Computed values

Within DFT-r2SCAN, Ti2W3CN4 [P3m1] is found to have an E_f of -0.89 eV per atom.
Zn2PtSrSi [No. 107] was studied in DFT-PBEsol, where its calculated energy gap equals 0.00 eV.
Within DFT-r2SCAN, ZnCd4SSe4 [No. 160] is found to have an orientationally averaged effective hole mass (harmonic average) of 0.294 m_e.
Within DFT-PBEsol, β-beryllia (-1% uniaxial deformation along [110]) is found to have a calculated energy gap of 7.11 eV. As measured, unstrained BeO (wurtzite, P63mc) has a band gap of 10.6 eV.